Simulation summary

PbTi2SnO6 [Amm2], +3.6% biaxial strain in the (001) plane
functional: r2SCAN
average volume per atom: 13.2 Å^3/atom

Mg3ZnS3Te [R3m]
functional: r2SCAN
average volume per atom: 24.3 Å^3/atom

hexagonal YAgO₂ [P6₃/mmc, hexagonal], at 8 GPa
functional: r2SCAN
average volume per atom: 15.5 Å^3/atom

tetragonal Ba₃Hf₂O₇ [I4/mmm, tetragonal]
functional: SevenNet-0 (machine-learned potential)
average volume per atom: 16.2 Å^3/atom

cubic yttrium niobate [F4̄3m, cubic]
functional: r2SCAN+D3(BJ)-ATM
average volume per atom: 32.0 Å^3/atom
observed: YNbO4 (C2/c): volume = 12.22 Å³/atom (diffraction)

tetragonal Si₅C₃ [I4̄2m, tetragonal], +3% uniaxial strain along [001]
functional: MS-PBEl
average volume per atom: 12.8 Å^3/atom

monoclinic ordered Ge₀.₂₅Si₀.₇₅O₂ [P2/m, monoclinic]
functional: r2SCAN
average volume per atom: 8.2 Å^3/atom

monoclinic CsAgAlF₆ [C2, monoclinic]
functional: SevenNet-0 (machine-learned potential)
remark: doubtful
average volume per atom: 19.2 Å^3/atom
observed: CsAgAlF6 (Pnma): volume = 15.37 Å³/atom (diffraction)

Si4CGe3 [Amm2]
functional: HSE06
average volume per atom: 18.4 Å^3/atom

α-vanadium pentoxide, +3% biaxial strain in the (100) plane
functional: r2SCAN+rVV10
average volume per atom: 12.8 Å^3/atom
observed: unstrained V2O5 (Pmmn): volume = 12.80 Å³/atom (292 K, diffraction)

tetragonal MgB₂Se₄ [I4/m, tetragonal]
functional: r2SCAN
average volume per atom: 20.7 Å^3/atom

tetragonal Ti₄Mo [I4/m, tetragonal]
functional: EAM (force field)
average volume per atom: 17.2 Å^3/atom

tetragonal VRhZn [P4/nmm, tetragonal]
functional: PET-OMAD-S (machine-learned potential)
average volume per atom: 13.2 Å^3/atom

monoclinic molybdenum diarsenide [C2/m, monoclinic], at 5 GPa
functional: optPBE-vdW
average volume per atom: 17.0 Å^3/atom
observed: MoAs2 (C2) at ambient pressure: volume = 16.77 Å³/atom (diffraction)

ilmenite-type zinc metasilicate, -1.5% uniaxial strain along [1-100]
functional: PBEsol
average volume per atom: 8.9 Å^3/atom
observed: unstrained ZnSiO3 (C2/c): volume = 11.05 Å³/atom (diffraction)

gamma-CsPbI3 [Pnma], +1% biaxial strain in the (001) plane
functional: PBEsol
average volume per atom: 44.3 Å^3/atom
observed: unstrained CsPbI3 (Pnma): volume = 47.46 Å³/atom (295 K, diffraction)